At the PBE level, S7SeSn4 in R3m, no. 160 shows an E_f of -0.36 eV/atom. At the HSE06 level, MgN2Sn in P3m1, no. 156 (at 5 GPa) shows a calculated lowest direct bandgap of 0.903 eV. Experiment gives MgN2Sn (alloy, Fm-3m) at ambient pressure a band gap of 2.3 eV. According to r²SCAN, CoTe in P63/mmc, no. 194 (on the lattice of CrTe) (remark: doubtful) has a largest local spin magnetic moment μ_spin of 2.022 μB. According to r²SCAN, TaNbCN in Cm has a DOS near EF (about ±0.2 eV) of 0.514 states/eV per atom and a Fermi velocity averaged over the Fermi surface of 3.440 10⁵ m/s. At the r²SCAN level, HfO4Ti in Pc, no. 7 (-0.75% uniaxial strain along [001]) shows an energy relative to the unstrained structure of 0.698 meV per atom and a σ (uniaxial, tension positive) of -2.527 GPa. At the PBE+SOC level, a two-dimensional crystal of MgS2Sn (remark: doubtful) shows an ionization potential (IP) of 6.15 eV. At the PBEsol level, CrIrO4 in Cmmm, no. 65 (remark: not the ground state) shows a magnetization M of 0.00 Bohr magnetons per atom. According to PBE, Cd5S2SeTe2 in I-4m2, no. 119 (+2.4% uniaxial strain along [001], other dimensions held) has an avg. NN distance rNN of 2.707 Å, a shortest Te–X distance (X in the first shell) of 2.855 Å and a maximum first-shell Te–neighbour separation r_max of 2.856 Å. At the PBE0 level, Hf2O8TiZr in P-4m2, no. 115 (+0.8% biaxial strain in the (001) plane) shows a calculated lowest direct bandgap of 4.801 eV. At the PBEsol level, Co5Pd in Cm, no. 8 (no spin) shows an atomic volume of 10.8 A^3/atom. At the GLLB-SC level, Ge3SSeTe in Cm, no. 8 (remark: doubtful) shows a harmonic mean of the directional hole effective masses of 0.188 m_0. According to PBEsol, cubic BaO3Ti in Pm-3m, no. 221 (+1.2% biaxial strain in the (001) plane) (remark: doubtful) has a harmonic mean of the directional hole effective masses of 1.166 m_0.